Simulation summary

crystal & space group & system & functional & remark & result & measured \\
\hline
Nb2Mo3N5 & P-6m2 & on the lattice of W2Mo3N5 & DFT-HSE06 & - & electronic density of states near the Fermi level (within about 0.2 eV) 0.306 states/eV per atom & - \\
Ti3Pt & Pm-3n & - & PET-OMat-S (machine-learned potential) & without LO-TO splitting & highest Γ-point phonon frequency 328 cm-1 & - \\
Ti2NiB2 & P4/mbm & - & vdW-DF-cx & - & calculated electronic band gap 0.00 eV & - \\
MgCa2F6 & P-31m & +1.5% uniaxial strain along [0001] & DFT-r2SCAN & - & ⟨ε⊥⟩ -0.434 % & - \\
Na2PbBr4 & Cmmm & - & DFT-PBEsol & - & static εr 9.5 & - \\
scheelite-type CaMoO4 & I41/a & - & r2SCAN+SOC & - & calculated electronic band gap 3.80 eV & band gap = 4.5 eV (tetragonal scheelite, single crystal, optical absorption) \\
NaTlZnS2 & C2/m & - & DFT (LDA) & - & calculated minimum direct band gap 1.337 eV & - \\
ZnHgSe2 & Cm & -1% uniaxial strain along [001] & Stillinger-Weber (force field) & - & strain energy Es 0.463 meV atom⁻¹; uniaxial stress σ (positive in tension) -0.585 GPa & - \\
inverse Heusler Fe2CoSi & F-43m & +1.5% biaxial strain in the (001) plane & DFT-PBEsol & - & atomic volume 10.7 A^3/atom & - \\
TiNbC & I41md & on the lattice of TiVC & DFT-r2SCAN & - & basal-plane ρe-ph at 300 K 30.01 uOhm cm; e-ph resistivity at 300 K (I ∥ c) 99.90 uOhm cm; λe-ph 0.530; average distance an electron travels between collisions at 300 K 3.429 nm & - \\
CaInMnF6 & P312 & - & PBEsol+DMFT & - & long-time d-shell moment in the paramagnet (maximum over sites) 4.809 Bohr magnetons; largest equal-time local magnetic moment of any d shell 4.828 Bohr magnetons & - \\
CV2 & P-3m1 & - & PET-MAD-S 1.6 (machine-learned potential) & - & atomic volume 10.7 A^3/atom & CV2 (Pbcn): volume = 10.99 Å³/atom (diffraction) \\